DFT results

crystal & space group & case & functional & remark & volume [Å³ per atom] & measured \\
\hline
HfSi$_2$N$_4$ & #6 & - & DFT (LDA) & - & 11.8 & - \\
Mo$_2$S$_3$Se & #156 & +0.5% uniaxial strain parallel to [1$\bar{1}$00] & GFN1-xTB (tight binding) & doubtful: it relaxed to a cell whose proportions differ from the given one's by over 8% & 18.5 & - \\
Fe$_5$Co$_4$Ni & #123 & - & MACE-MPA-0 (machine-learned potential) & - & 11.7 & - \\
AuTlTe$_2$ & #119 & - & DFT-PBEsol & - & 28.6 & - \\
Sm$_4$FeIn & #216 & - & DFT-PBE & - & 26.9 & - \\
hexagonal MoSi$_2$ & - & (0001) biaxial strain, ε = +3% & DFT (r2SCAN) & - & 13.9 & unstrained MoSi2 (I4/mmm): volume = 13.42 Å³/atom (diffraction) \\
LiBaBi & #189 & +1% uniaxial strain parallel to [0001] & SevenNet-0 (machine-learned potential) & - & 35.4 & - \\
Li8HfO6 & R-3 & at 2.5 GPa & LAK & - & 8.7 & - \\
Li$_2$TaNbO$_6$ & #146 & - & DFT-PBEsol & - & 10.5 & - \\
ReIrCu$_2$N$_6$ & #148 & pressurized to 8 GPa & DFT-PBEsol & - & 9.8 & - \\
Ga$_3$Ge & #221 & - & DFT-PBE & - & 19.2 & - \\
TiSi$_2$O$_6$ & #5 & - & DFT-PBEsol & - & 14.7 & - \\
CaCl$_2$ & #225 & - & PBE+D3(BJ) & - & 24.6 & CaCl2 (Pnnm): volume = 28.09 Å³/atom (diffraction) \\
Fe$_3$Co & #65 & +0.8% uniaxial strain parallel to [100] & MEAM (force field) & - & 11.6 & - \\
SnMoS$_2$Se$_2$ & #160 & - & PBE+D3(BJ) & - & 20.8 & - \\
MnFeNi6 & P4/mmm & - & DFT-PBEsol & - & 10.7 & - \\
Si3C2Ge & P3m1 & at 6 GPa & rev-vdW-DF2 & - & 13.0 & - \\
MgZnSn$_2$O$_6$ & #8 & - & DFT-PBE & - & 12.8 & - \\
La4AgAuCu2Se8 & P2 & - & DFT-PBEsol & - & 23.4 & - \\
Li$_6$CuGa & #187 & - & DFT (LDA) & - & 14.5 & - \\
Sn$_2$GeSiO$_8$ & #115 & - & PET-OMat-S (machine-learned potential) & - & 23.9 & - \\
SiGe$_9$ & #160 & - & GFN1-xTB (tight binding) & - & 24.1 & - \\
PdNiIn & #129 & - & SevenNet-0 (machine-learned potential) & - & 16.2 & - \\
C16 Zr$_2$Ni & - & - & DFT-PBE & - & 18.4 & volume = 18.47 Å³/atom (diffraction) \\
B1 LiH & - & (111) biaxial strain, ε = -2.4% & PBE+D2 & - & 6.7 & unstrained LiH (Fm-3m): volume = 8.16 Å³/atom (diffraction) \\
BaTaInSi$_2$ & #65 & - & DFT-PBE & - & 23.5 & - \\
ScGe$_2$TaO$_6$ & #225 & - & SevenNet-l3i5 (machine-learned potential) & - & 12.9 & - \\
Ga$_2$NAs & #115 & - & PBE+D3 & - & 17.1 & - \\
In$_2$NAs & #31 & (001) biaxial strain, ε = +3.6% & PW91 & - & 22.7 & - \\
layered LiNiO$_2$ & #166 & (0001) biaxial strain, ε = -0.8% & DFT-PBEsol & - & 8.2 & - \\
GeSc$_2$Se$_2$Te$_2$ & #119 & - & PET-OMAD-S (machine-learned potential) & - & 25.6 & - \\
ice VIII (H2O) & I41/amd & -0.5% biaxial strain in the (001) plane & CHGNet 0.3.0+D3(BJ) (machine-learned potential) & - & 6.2 & unstrained H2O (I41/amd): volume = 6.20 Å³/atom (diffraction) \\